{"formula": "NaKCl2", "sg": "P-3m1", "case": "-0.75% isotropic strain within the (0001) plane", "xc": "DFT-LDA", "mean electron effective mass [electron masses]": 0.40}
{"formula": "Rh2YSi2", "sg": "I4/mmm", "case": "at 2 GPa", "xc": "r2SCAN meta-GGA", "density of states within about 0.2 eV of the Fermi level [states/eV per atom]": 0.402}
{"formula": "Ni5PdPt3Fe3", "sg": "Pm", "case": "+1.5% [100] uniaxial strain", "xc": "DFT (PBE)", "lattice constant a [Å]": 5.353, "lattice constant b [Å]": 3.678, "lattice constant c [Å]": 8.339, "density [g/cm³]": 12.29, "mean distance to the nearest neighbour [Å]": 2.547, "shortest distance from Fe to its first shell of neighbours [Å]": 2.482}
{"formula": "VCrCN", "sg": "Cm", "xc": "MACE-MPA-0 (machine-learned potential)", "remark": "not the ground state", "highest zone-centre vibration of the computed cell [cm⁻¹]": 614.1}
{"formula": "TaAs", "sg": "P-6m2", "observed": "TaAs (non-centrosymmetric body-centred tetragonal, I41md): highest zone-centre phonon 260.9 cm⁻¹ (single crystal, 300 K, polarized Raman scattering)", "xc": "optB88-vdW", "remark": "without LO-TO splitting", "highest zone-center phonon frequency [cm⁻¹]": 241}
{"formula": "PbSb2O6-type SrSb2O6", "xc": "DFT (PBEsol)", "lowest optical phonon at the zone centre (negative if imaginary) [cm⁻¹]": 125.1, "mean electronic relative permittivity": 3.480, "long-wavelength refractive index (mean over directions)": 1.865, "birefringence (extraordinary less ordinary index)": -0.180}
{"formula": "PtB", "sg": "P63/mmc", "xc": "r2SCAN+rVV10", "density of states within about 0.2 eV of the Fermi level [states/eV per atom]": 0.368, "mean Fermi velocity [10⁵ m/s]": 6.259}
{"formula": "CrCaSi", "sg": "P63/mmc", "xc": "DFT (PBE)", "lattice constant a [Å]": 4.354, "lattice constant c [Å]": 23.76}
{"formula": "ZnMgO2", "sg": "P-4m2", "xc": "DFT (PBEsol)", "lattice constant a [Å]": 3.252, "lattice constant c [Å]": 4.482, "density [g/cm³]": 4.264, "mean distance to the nearest neighbour [Å]": 1.971}
{"formula": "PbAl2SrO6", "sg": "P4/mmm", "case": "at 8 GPa", "xc": "PW91", "density of states within about 0.2 eV of the Fermi level [states/eV per atom]": 0.577}
{"formula": "Ti2ZrVN4", "sg": "C2/m", "xc": "DFT (PBEsol)", "volume [Å³ per atom]": 10}
{"formula": "TiCaO2I2", "sg": "P4mm", "case": "at 2 GPa", "xc": "DFT-LDA", "density of states within about 0.2 eV of the Fermi level [states/eV per atom]": 0.135}
{"formula": "Pt4GeSi3", "sg": "Pm", "xc": "optB86b-vdW", "density of states within about 0.2 eV of the Fermi level [states/eV per atom]": 0.248}
{"formula": "Mo4GaTe8", "sg": "F-43m", "xc": "PET-OMat-S (machine-learned potential)", "lowest optical phonon at the zone centre (negative if imaginary) [cm⁻¹]": 64.98}
{"formula": "Al2Au2ScK", "sg": "Cm", "xc": "PET-OMat-S (machine-learned potential)", "bulk modulus [GPa]": 45}
{"formula": "tetragonal TiBaO3", "case": "+1.5% isotropic strain within the (001) plane", "observed": "unstrained TiBaO3 (P4mm): highest zone-centre phonon 519 cm⁻¹ (polycrystal, Raman)", "xc": "DFT (PBE)", "remark": "without LO-TO splitting", "highest zone-center phonon frequency [cm⁻¹]": 541}
{"formula": "GeSi3O8", "sg": "Pmmm", "case": "at 5 GPa", "xc": "DFT (PBEsol)", "longest distance from Ge to its first shell of neighbours [Å]": 1.875, "change in volume [%]": -1.737}
{"formula": "Cd3Hg3S5Te", "sg": "P3m1", "xc": "PET-OMat-S (machine-learned potential)", "elastic constant C44 [GPa]": 13.75, "Poisson's ratio (Hill average)": 0.352, "longitudinal speed of sound in a polycrystal [km/s]": 3.335, "transverse speed of sound in a polycrystal [km/s]": 1.594, "elastic Debye temperature [K]": 175.6}
{"formula": "Pt2Ge", "sg": "P63/mmc", "xc": "MACE-MPA-0 (machine-learned potential)", "remark": "doubtful: it relaxed to a cell whose proportions differ from the given one's by over 8%", "formation energy [eV per atom]": -0.3}
{"formula": "Ir2La3", "sg": "R-3", "xc": "r2SCAN meta-GGA", "density of states within about 0.4 eV of the Fermi level [states/eV per atom]": 0.778}
{"formula": "CdSnGe2O7", "sg": "C2", "case": "-1.6% biaxial strain in the (001) plane", "xc": "r2SCAN+rVV10", "mean electron effective mass [electron masses]": 0.27}
{"formula": "AlIn2P2As", "sg": "P3m1", "xc": "GFN1-xTB (tight binding)", "bulk modulus [GPa]": 63}
{"formula": "PtSeTe", "sg": "P3m1", "case": "-3.6% isotropic strain within the (10-10) plane", "xc": "rev-vdW-DF2", "lattice constant c [Å]": 4.863, "density [g/cm³]": 10.30, "mean distance to the nearest neighbour [Å]": 2.601, "shortest distance from Se to its first shell of neighbours [Å]": 2.577, "longest distance from Se to its first shell of neighbours [Å]": 2.618, "strain normal to the (10-10) plane [%]": 2.747}
{"formula": "Sn3HfO8", "sg": "Cmmm", "xc": "HSE06@PBE", "calculated smallest direct gap [eV]": 3.316}